{"compound": "K3B6O10Br", "space_group": "No. 160", "system": "r2SCAN-optimized structure", "method": "HISS", "calculated least direct gap [eV]": 7.29}
{"compound": "KH", "space_group": "Fm-3m", "method": "r²SCAN", "cohesive energy [eV per atom]": 1.88, "measured": "cohesive energy 1.89 eV per atom"}
{"compound": "BaMn2As2", "space_group": "I4/mmm", "method": "GGA-PBEsol", "longitudinal speed of sound [km/s]": 4.02, "transverse speed of sound [km/s]": 2.35, "Debye temperature [K]": 281, "measured": "Debye temperature 246 K (tetragonal ThCr2Si2-type, calorimetric, low-temperature heat capacity)"}
{"compound": "chalcopyrite CdSiAs2", "space_group": "I-42d", "system": "on the r2SCAN structure", "method": "G₀W₀@r²SCAN", "calculated band gap [eV]": 1.51, "measured": "band gap 1.55 eV"}
{"compound": "CrB-type ZrPd", "method": "r²SCAN-L", "lattice constant a [Å]": 3.381, "lattice constant b [Å]": 10.418, "lattice constant c [Å]": 4.370}
{"compound": "RbPSe6", "space_group": "No. 29", "method": "BEEF-vdW", "volume [Å³ per atom]": 32.7, "measured": "volume 28.92 Å³/atom (293 K, diffraction)"}
{"compound": "vacancy-ordered double perovskite Cs2SnI6", "method": "HSE", "highest phonon at Γ with LO-TO splitting [cm⁻¹]": 178}
{"compound": "orthorhombic perovskite ScAlO3", "method": "r²SCAN+D4", "volume [Å³ per atom]": 9.2, "measured": "volume 9.30 Å³/atom (283 K, diffraction)"}
{"compound": "rock-salt AgCl", "space_group": "No. 225", "system": "r2SCAN-optimized structure", "method": "HSE", "remark": "on the structure from r²SCAN", "electronic permittivity": 4.18, "measured": "electronic permittivity 4 (square of refractive index)"}
{"compound": "gamma-CuBr", "space_group": "F-43m", "method": "PBE+D3", "highest phonon at Γ with LO-TO splitting [cm⁻¹]": 163, "LO phonon at Γ [cm⁻¹]": 163, "measured": "zone-centre LO phonon 170 cm⁻¹ (zincblende, 40 K)"}
{"compound": "B2 RuGa", "space_group": "No. 221", "method": "r²SCAN", "volume [Å³ per atom]": 13.5, "measured": "volume 13.64 Å³/atom (diffraction)"}
{"compound": "Ba4B11O20F", "space_group": "Cmc21", "method": "SCAN", "formation energy [eV per atom]": -2.93}
{"compound": "RuO2", "space_group": "No. 205", "method": "BEEF-vdW", "elastic constant C33 [GPa]": 438, "elastic constant C44 [GPa]": 152, "elastic constant C66 [GPa]": 152, "measured": "C44 144 GPa (Brillouin scattering)"}
{"compound": "Mn5Si3-type Y5Si3", "method": "HSEsol", "formation energy [eV per atom]": -0.83}
{"compound": "GaCl3", "space_group": "No. 12", "method": "RPBE", "remark": "it relaxed far from the starting structure", "formation energy [eV per atom]": -1.15, "measured": "formation enthalpy -525 kJ/mol (298 K, thermochemical tables)"}
{"compound": "Tl3CuNb2Se12", "space_group": "No. 14", "method": "PBE0", "calculated least direct gap [eV]": 2.48}
{"compound": "orthorhombic PrScO3", "system": "r2SCAN-optimized structure", "method": "PBE0", "remark": "4f levels left out", "calculated band gap [eV]": 6.84, "measured": "band gap 4.74 eV"}
{"compound": "K2FeGe3Se8", "space_group": "No. 4", "method": "r²SCAN", "cohesive energy [eV per atom]": 3.39}
{"compound": "fluorapatite (Ca5(PO4)3F)", "method": "LAK", "volume [Å³ per atom]": 12.5, "measured": "volume 12.51 Å³/atom (diffraction)"}
{"compound": "hcp Ho", "method": "AM05", "volume [Å³ per atom]": 29.9, "measured": "volume 31.12 Å³/atom (diffraction)"}
{"compound": "MgS", "space_group": "F-43m", "method": "HSE", "lattice constant a [Å]": 5.663, "measured": "a = 5.62 Å (zincblende)"}
{"compound": "Ru2MnGe", "space_group": "No. 225", "method": "r²SCAN", "lattice constant a [Å]": 5.983, "measured": "a = 5.985 Å (L21, 298 K)"}
{"compound": "tetragonal FeTe", "space_group": "No. 129", "method": "HSEsol", "volume [Å³ per atom]": 26.4, "measured": "FeTe (P63/mmc): volume 17.67 Å³/atom (diffraction)"}
{"compound": "α-KHF2", "method": "PBE+D3", "lattice constant a [Å]": 5.679, "lattice constant c [Å]": 6.814, "measured": "a = 5.668, c = 6.801 Å (X-ray diffraction)"}